With PBE, we obtain for FeB-type YPt (Pnma) a volume of 22.4 Å³/atom. With vdW-DF2, we obtain for DyAs (Fm-3m) a volume of 26.4 Å³/atom. In experiments on it, the volume is 24.14 Å³/atom (diffraction). Calculations on Ca3Cr2Si3O12 (Ia-3d) with rev-vdW-DF2 yield a volume of 10.9 Å³/atom. Measurements on it find a volume of 10.79 Å³/atom (diffraction). With optB88-vdW, we obtain for chalcopyrite AgFeSe2 (I-42d) a volume of 23.9 Å³/atom. With vdW-DF3-opt2, we obtain for SnBa2CsS4Cl (P2_1/c) a volume of 30.4 Å³/atom. Measurements on SnBa2CsS4Cl (P21/c) find a volume of 30.44 Å³/atom (153 K, diffraction). With revTPSS, we obtain for Sr-åkermanite (MgSr2Si2O7) a volume of 14.0 Å³/atom. In the lab, MgSr2Si2O7 (P-421m) shows a volume of 13.81 Å³/atom (293 K, diffraction). With PBE0, we obtain for α-MgH2 a volume of 10.1 Å³/atom. When it is measured, the volume is 10.27 Å³/atom (diffraction). Calculations on sphalerite-type CuF with revPBE yield a volume of 15.2 Å³/atom. Calculations on m-ZrO2 with BLYP yield a volume of 12.4 Å³/atom. When it is measured, the volume is 11.70 Å³/atom (diffraction). Calculations on Mn3Si (Fm-3m) with LDA yield a volume of 10.4 Å³/atom. In experiments on it, the volume is 11.71 Å³/atom (diffraction). With vdW-DF3-opt2, we obtain for Pb7O7BBr3 (C2/c) a volume of 21.4 Å³/atom. In the lab, it shows a volume of 21.17 Å³/atom (293 K, diffraction). Calculations on Cs2CO3 (P21/c) with AM05 yield a volume of 22.1 Å³/atom. When Cs2CO3 (P21/c) is measured, the volume is 21.21 Å³/atom (diffraction). With r2SCAN0, we obtain for D022 TiAl3 (I4/mmm) a volume of 15.5 Å³/atom. With PBE, we obtain for Gd5Si3 (P6_3/mcm) a volume of 25.5 Å³/atom. Measurements on it find a volume of 25.19 Å³/atom (diffraction). With r2SCAN-L, we obtain for AlB2-type VB2 (P6/mmm) a volume of 7.8 Å³/atom. Experimentally, it has a volume of 7.82 Å³/atom (diffraction). With BEEF-vdW, we obtain for hauerite (MnS2) (Pa-3) a volume of 19.0 Å³/atom. Experimentally, it has a volume of 18.76 Å³/atom (diffraction). Calculations on YAl2 (Fd-3m) with LDA yield a volume of 19.3 Å³/atom. Calculations on Pt3Ta (P2_1/m) with r2SCAN+rVV10 yield a volume of 15.4 Å³/atom. Measurements on it find a volume of 15.35 Å³/atom (diffraction). Calculations on BaB6 (Pm-3m) with HSE06 yield a volume of 11.0 Å³/atom. Experimentally, it has a volume of 11.11 Å³/atom (diffraction). Calculations on EuB6 (Pm-3m) with vdW-DF2 yield a volume of 10.5 Å³/atom. Measurements on it find a volume of 10.51 Å³/atom (diffraction). With revPBE, we obtain for Bi2ZnB2O7 (Pba2) a volume of 12.9 Å³/atom. When it is measured, the volume is 12.13 Å³/atom (293 K, diffraction). With revPBE, we obtain for rutile MnF2 a volume of 14.0 Å³/atom. When it is measured, the volume is 13.10 Å³/atom (diffraction). Calculations on YbKSiS4 (P2_1) with PBEsol yield a volume of 23.8 Å³/atom. In the lab, YbKSiS4 (P21) shows a volume of 24.10 Å³/atom (298 K, diffraction). Calculations on NaGe3P3 (Pmc2_1) with HSEsol yield a volume of 22.2 Å³/atom. Measurements on NaGe3P3 (Pmc21) find a volume of 22.51 Å³/atom (93 K, diffraction). With revTPSS, we obtain for α-BeSO4 a volume of 12.2 Å³/atom. Measurements on it find a volume of 11.59 Å³/atom (diffraction). With BLYP, we obtain for rock-salt ScN (Fm-3m) a volume of 11.8 Å³/atom. In the lab, it shows a volume of 10.94 Å³/atom (diffraction). With HSE06+D3, we obtain for bertrandite Be4Si2O9H2 a volume of 8.6 Å³/atom. Experimentally, it has a volume of 8.94 Å³/atom (diffraction). With optB86b-vdW, we obtain for BeTe (F-43m) a volume of 22.6 Å³/atom. Calculations on C14 Mn2Ta with revPBE+D3 yield a volume of 12.8 Å³/atom. Experiment gives it a volume of 13.26 Å³/atom (diffraction). Calculations on Hf2InC MAX phase (P63/mmc) with PBE yield a volume of 17.8 Å³/atom. Calculations on FeGe2 (I4/mcm) with revPBE yield a volume of 14.7 Å³/atom. With revTPSS, we obtain for iodargyrite (AgI) a volume of 35.3 Å³/atom. Measurements on it find a volume of 34.03 Å³/atom (diffraction).